Simulation summary

Crystal & Symmetry & Case & measured & Functional & Remark & Computed band gap [eV] \\
\hline
Cd2SiS4 & I-4 & - & - & G0W0 with spin-orbit coupling & - & 3.52 \\
BiInO4 & P2/c & - & - & G0W0 with spin-orbit coupling & - & 1.14 \\
Ag₁₆Ge₈Hg₇PdS₃₂ & P1 & - & - & r2SCANh & - & 0.98 \\
Mo₂O₁₁Ta₂ & R3̄m & - & - & DFT-HSE06 & - & 4.06 \\
BiO₄Sc & P2/c & - & - & evGW0 & - & 2.91 \\
KLiMgTe₂ & P3m1 & - & - & DFT-HSE06 & - & 2.63 \\
ScSbTe3 & R3m & - & - & DFT-HSE06 & - & 0.93 \\
M-NdO₄Ta & - & - & - & DFT-HSE06 & 4f levels left out & 5.69 \\
O₄Sc₂Sr & Cmcm & - & - & r2SCANh & - & 4.22 \\
PmS₂ & P2₁/c & - & - & DFT-HSE06 & 4f levels left out & 1.07 \\
GeI₂Th₂ & R3̄m & - & - & r2SCAN+D4 & - & 0.00 \\
B₂FeIr₅Sc₂ & P4/mbm & - & - & DFT-r2SCAN & - & 0.00 \\
NbRuB & Cmcm & - & NbRuB (Pmma): band gap 0 eV (a metal, no gap) & DFT-r2SCAN & - & 0.00 \\
zircon-type CeO₄Si & - & - & - & HSEsol & - & 3.44 \\
TiAl8C7 & R-3m & start: HSE06 & - & GW (G0W0@HSE06) & - & 0.48 \\
SrCu2GeS4 & P3221 & - & SrCu2GeS4 (trigonal): band gap 2.8 eV & DFT-HSE06 & - & 2.40 \\